Simulation summary

Formula	Symmetry	Case	Functional	Remark	Result	expt.
monoclinic BiGaIr₂S₆	P2₁/m, no. 11	substitutional Gd on the Bi site, in the growth limit that most favours this defect	r2SCAN with HSE06 band edges	-	formation energy ΔE$_{f}$ with the Fermi level at the center of the bandgap 0.34 eV	-
Hf3ZrO8	I-42m	neutral Zr vacancy, Zr-rich	DFT-r2SCAN	Another defect let the crystal relax to a form that is 22 meV per atom lower, so the crystal is unstable at 0 K, and these numbers are for the undistorted form	formation energy of the unrelaxed defect 18.20 eV; variation of the total magnetic moment 2 μB	-
BaRh$_{2}$Ge$_{2}$	I4/mmm, tetragonal	-	DFT-r2SCAN	-	lowest plasmon frequency 11.39 eV; spectral width of the hyperbolic regime 0.00 eV	-
CaFe$_{4}$Al$_{8}$	I4/mmm, tetragonal	-	r2SCAN + SOC	-	m$_{orb}$(Fe) for M ∥ c 0.059 μB; m$_{orb}$(Fe) for M ∥ a 0.050 μB	-
Fe$_{6}$CoPt	R$\bar{3}$m, rhombohedral	-	r2SCAN + SOC	-	m$_{orb}$(Pt) for M ∥ a 0.129 μB	-
Fe$_{5}$GaAl$_{2}$	I4/mmm, tetragonal	-	r2SCAN + SOC	-	m$_{orb}$(Ga) for M ∥ c -0.003 μB; m$_{orb}$(Al) for M ∥ c -0.003 μB; m$_{orb}$(Ga) for M ∥ a -0.002 μB; m$_{orb}$(Al) for M ∥ a -0.002 μB	-
2D heterostructure Bi$_{2}$Te$_{2}$Se/HfNBr	-	-	r2SCAN+rVV10	-	interface dipole Δ 0.085 eV	-
Fe$_{6}$Ga$_{2}$Al	C2/m, monoclinic	-	r2SCAN + SOC	-	magnetocrystalline anisotropy coefficient 0.27 MJ/m³; magnetocrystalline energy 0.031 meV per magnetic atom; magnetic anisotropy field H$_{K}$ 0.43 T; magnetic hardness parameter √(K/(μ₀M_s²)) 0.37; theoretical (BH)_max 388 kJ/m³	-
barium orthovanadate (Ba$_{3}$V$_{2}$O$_{8}$)	R$\bar{3}$m, rhombohedral	on the r2SCAN structure	evGW0	-	computed band gap 6.45 eV	band gap = 3.8 eV (powder, diffuse reflectance)
Na$_{2}$MgMnO$_{4}$	P2/m, monoclinic	-	r2SCAN + SOC	-	local orbital moment on Mn with [0.51 0 1] as the spin quantisation axis -0.014 μB; Mn orbital magnetic moment (spin quantization axis along b) -0.011 μB	-
amorphous Si4O5N2	-	Si on O's site, mean over sites	DFT-HSE06	this method failed its lab check in oxides; a learned potential made the glass; HSE06 spreads holes too much in silica	trap level E$_{t}$ − E$_{v}$ (2-/0) 4.18 eV; trap depth E$_{c}$ − E$_{t}$ (2-/0) 1.28 eV	-
CuNb3O8	P21/c	Mg on Cu's site, in the growth that favours it most	r2SCAN with HSE06 band edges	further charges may be stable	formation energy ΔE$_{f}$ with the Fermi level at the center of the bandgap 0.46 eV	-
Tl8HgS4	R-3m	-	r2SCAN+rVV10	-	V$_{zz}$ at the Hg nucleus 3.14 ×10²¹ V/m²; Hg quadrupolar asymmetry parameter η$_{Q}$ 0.00; Hg quadrupolar coupling magnitude 29.4 MHz; highest NQR transition frequency for Hg 14.7 MHz	-
BaHgZnF$_{6}$	P312, trigonal	-	DFT-r2SCAN	-	Hg quadrupolar coupling magnitude 101 MHz; highest NQR transition frequency for Hg 50.5 MHz	-
ScAu	Pnma	-	DFT-r2SCAN	-	Au quadrupolar coupling magnitude 290 MHz; highest NQR transition frequency for Au 155 MHz	-
Sr$_{4}$Nb$_{2}$O$_{9}$	P6$_{3}$/m, hexagonal	substitutional Cl impurity at the O site (ClO), site 12i at 0.08 0.35 0.6	r2SCAN with HSE06 band edges	-	crossing-point barrier for nonradiative multiphonon hole capture by the center in charge state 0 1.74 eV	-